formula	symmetry	case	functional	remark	result	experimental value
AgCuAl3	P3m1	-	PBEsol	without LO-TO splitting	maximum zone-center phonon frequency (no LO-TO splitting) 336 cm-1	-
Al5PAs4(100)	Imm2	slab thickness = 8.0 Å	r2SCAN	-	electron affinity 4.2 eV	-
HfMo2TiO8	Pmmm	-	MS2	-	net spin moment 0.3 μB/atom	-
Y4Sb2S3	P-6m2	Ge at the Sb position (site 1 of 2), 16.7% Ge doping	PBEsol	-	computed ε(lowest unoccupied) − ε(highest occupied) 0.000 eV	-
In4GaAlN6	P3m1	neutral Ga-on-In antisite (site 4 of 4), 36-atom cell, from the pure elements	LDA	-	formation energy E_f -1.3 eV	-
SiO2	Cc	(010) surface, 8.8 Å film	PBE	-	electron affinity 5.0 eV	SiO2 (amorphous): electron affinity = 0.9 eV (298 K)
hcp Cu	P63/mmc	neutral Cu vacancy, 36-atom cell	PBE	-	average nearest-neighbor outward relaxation at the defect site -0.026 Å; largest host-atom relaxation distance 0.030 Å	-
beta-trisilicon tetranitride(0001)	-	slab thickness = 4.4 Å	HSE06@PBE	-	computed band gap 2.7 eV	bulk Si3N4 (amorphous): band gap = 5.0 eV (298 K)
Al4PAs2Sb(11-20)	R3m	slab thickness = 8.1 Å	MACE-MPA-0 (machine-learned potential)	-	specific surface energy 0.6 J/m^2	-
Pt4Te3SSe4	-	nanosheet	RPBE	doubtful: it includes the strain energy of another functional's geometry	enthalpy of mixing from the two-dimensional end members PtSSe and PtTeSe of the same structure type -4.311 meV/atom	-
NaAu2	Fd-3m	-	optB86b-vdW	-	electronic density of states near the Fermi level (within about 0.4 eV) 0.261 states/eV per atom	-
Heusler Ni2MnSn(110)	Fm-3m	slab thickness = 8.6 Å	PBE	-	mean nearest-neighbour distance 2.541 Å; film thickness t from the outermost nuclear positions 7.022 Å; minimum interatomic distance 2.490 Å	-
Pb3S2Se(110)	I4/mmm	slab thickness = 12.2 Å	PBEsol	doubtful: it includes the strain energy of another functional's geometry	specific surface energy 0.2 J/m^2	-
Sc5InN6	P-3m1	neutral Sc-site vacancy (site 3 of 3), 48-atom simulation cell	HSE06	-	computed largest E_g near the Fermi energy 1.416 eV; computed ε(lowest unoccupied) − ε(highest occupied) 0.000 eV; largest single-site spin moment (m_max) 0.147 μB	-
Ga3P2As(11-20)	P3m1	slab thickness = 7.8 Å	PBE	doubtful: it includes the strain energy of another functional's geometry	specific surface energy 0.6 J/m^2	-
fluorite-type strontium dichloride(111)	Fm-3m	slab thickness = 12.0 Å	PBE+D4	-	electron affinity 2.0 eV	-
tetragonal rutile vanadium(IV) oxide(100)	-	slab thickness = 4.6 Å	PBEsol	-	electron work function 5.4 eV	VO2 (P21/c): work function = 4.81 eV
CrMn3O8	R-3m	nanosheet, 2-layer slab	PBE+D3(BJ)	-	mean nearest-neighbour distance 1.915 Å; vertical height h between the lowest and highest atoms 6.496 Å; mean interlayer distance 4.575 Å	-
NiFe(10-10)	R-3m	slab thickness = 3.6 Å	LDA	-	net spin moment 1.8 μB/atom	-
Si2CGe	R3m	As at the C position (site 2 of 2), 1 of 8 replaced	PBEsol	doubtful	unit-cell edge length c 35.43 Å	-
CsCl-type MgRh	Pm-3m	-	PBEsol	-	mean Fermi velocity ⟨v_F⟩ 5.808 10⁵ m/s	-
FeCoB2	Pmn2_1	neutral B-site vacancy (site 2 of 2), 32-atom simulation cell	PBE	-	electronic density of states near the Fermi level (within about 0.4 eV) 0.700 states/eV per atom; spin polarisation near the Fermi level -49.95 %; cell spin magnetic moment 11.78 μB; largest single-site spin moment (m_max) 1.875 μB	-
CdZnSSe	Pmm2	-	PBE	-	computed largest E_g near the Fermi energy 0.869 eV; computed ε(lowest unoccupied) − ε(highest occupied) 0.869 eV	Cd0.5Zn0.5S0.5Se0.5 (wurtzite, P63mc): band gap = 2.45 eV (film, 300 K, optical transmission)
stage-2 lithiated graphite (LiC12)	-	-	PBE+D3(BJ)	-	electronic density of states near the Fermi level (within about 0.4 eV) 0.127 states/eV per atom	-